With HSEsol, we obtain for a sheet of Sb2S3 (R-3m) (2 layers) a calculated lowest direct bandgap of 0.807 eV. In experiments on bulk Sb2S3 (Pnma), the smallest direct gap is 1.72 eV (single crystal, direct, optical absorption). With HSE06@PBE, we obtain for Ga<sub>5</sub>P<sub>2</sub>As<sub>3</sub> (Imm2, no. 44) a calculated lowest direct bandgap of 1.721 eV. As measured, GaAs0.6P0.4 (alloy, F-43m) has a band gap of 1.91 eV (300 K). Calculations on the (010) surface of GeSiO4 (P21212) (9.4 Å film) with DFT (PBE) yield a calculated lowest direct bandgap of 3.132 eV. With PBE0@PBE, we obtain for 1T-HfS<sub>2</sub> a calculated lowest direct bandgap of 3.452 eV. With DFT (PBEsol), we obtain for TiSnO<sub>4</sub>(100) surface (Pmn2<sub>1</sub>, no. 31) (6.2-Å-thick slab) a calculated lowest direct bandgap of 1.683 eV. With GLLB-SC, we obtain for LiCuHBr(11-20) surface (R3m, no. 160) (3.8-Å-thick slab) a calculated lowest direct bandgap of 6.204 eV. Calculations on orthorhombic InS(001) surface (Pnnm, no. 58) (3.9-Å-thick slab) with HSE06@PBE yield a calculated lowest direct bandgap of 2.224 eV. Measurements on bulk InS (orthorhombic, Pnnm) find a smallest direct gap of 2.58 eV (single crystal, 10 K, optical absorption). Calculations on α-cristobalite SiO<sub>2</sub>(001) surface (P4<sub>3</sub>2<sub>1</sub>2, no. 96) (7.0-Å-thick slab) with hybrid DFT (HSE06) yield a calculated lowest direct bandgap of 5.261 eV. When bulk SiO2 (P42/mnm) is measured, the optical gap is 8.75 eV (single crystal, 290 K, optical absorption threshold). Calculations on a 2D slab of Sb<sub>4</sub>Se<sub>3</sub>Te<sub>3</sub> (Pm, no. 6) (1 monolayer) with hybrid DFT (HSE06) yield a calculated lowest direct bandgap of 1.252 eV. With HSE06@PBE, we obtain for ZnGaPS(11-20) surface (R3m, no. 160) (3.8-Å-thick slab) a calculated lowest direct bandgap of 3.549 eV. With DFT (PBEsol), we obtain for the (0001) surface of trigonal Te (P3121) (11.9 Å film) (remark: doubtful) a calculated lowest direct bandgap of 0.680 eV. When bulk Te (hexagonal, P3121) is measured, the band gap is 0.33 eV. Calculations on In2AlP2Sb (Imm2) with DFT (PBE) yield a calculated lowest direct bandgap of 0.178 eV. With HSE06@PBE, we obtain for the (11-20) surface of Na2Li2TeSe (R3m) (4.7 Å film) a calculated lowest direct bandgap of 3.159 eV. With DFT (PBEsol), we obtain for KNa<sub>2</sub>AsO<sub>4</sub> (I-42m, no. 121) a calculated lowest direct bandgap of 3.872 eV. Calculations on Si(001) surface (hydrogen-terminated film, 9.5 Å thick) with DFT (PBEsol) yield a calculated lowest direct bandgap of 1.179 eV. As measured, bulk Si (Fd-3m) has a smallest direct gap of 3.4 eV (298 K, at Γ). With PBE0@PBE, we obtain for InAlSb<sub>2</sub>(11-20) surface (R3m, no. 160) (4.5-Å-thick slab) a calculated lowest direct bandgap of 2.567 eV. Calculations on baddeleyite-type NbNO(001) surface (P2<sub>1</sub>/c, no. 14) (10.3-Å-thick slab) with DFT (LDA) yield a calculated lowest direct bandgap of 1.569 eV. As measured, NbNO (P21/c) has a band gap of 2.1 eV (film). With HSE06@PBE, we obtain for a (111) slab of Ag<sub>2</sub>O (film thickness ~8 Å) a calculated lowest direct bandgap of 1.553 eV. With DFT (PBEsol), we obtain for SnPb<sub>2</sub>SeTe<sub>2</sub>(10-10) surface (P-3m1, no. 164) (11.5-Å-thick slab) a calculated lowest direct bandgap of 0.362 eV. With HSE06@PBE, we obtain for Rb<sub>2</sub>SiF<sub>6</sub>(110) surface (Fm-3m, no. 225) (12.2-Å-thick slab) a calculated lowest direct bandgap of 8.729 eV. With r2SCAN+D4, we obtain for MgZn<sub>4</sub>S<sub>5</sub>(100) surface (Imm2, no. 44) (7.6-Å-thick slab) a calculated lowest direct bandgap of 3.196 eV. Calculations on the (11-20) surface of Al2NP (P3m1) (8.6 Å film) with DFT (PBEsol) yield a calculated lowest direct bandgap of 1.056 eV. Calculations on chalcopyrite ZnSnP<sub>2</sub> with HSE06@PBE yield a calculated lowest direct bandgap of 1.671 eV. In the lab, ZnSnP2 (I-42d) shows a band gap of 1.66 eV (chalcopyrite, at Γ). Calculations on a 2D slab of WMo<sub>2</sub>S<sub>6</sub> (Cm, no. 8) (1 monolayer) with DFT (LDA) yield a calculated lowest direct bandgap of 1.806 eV.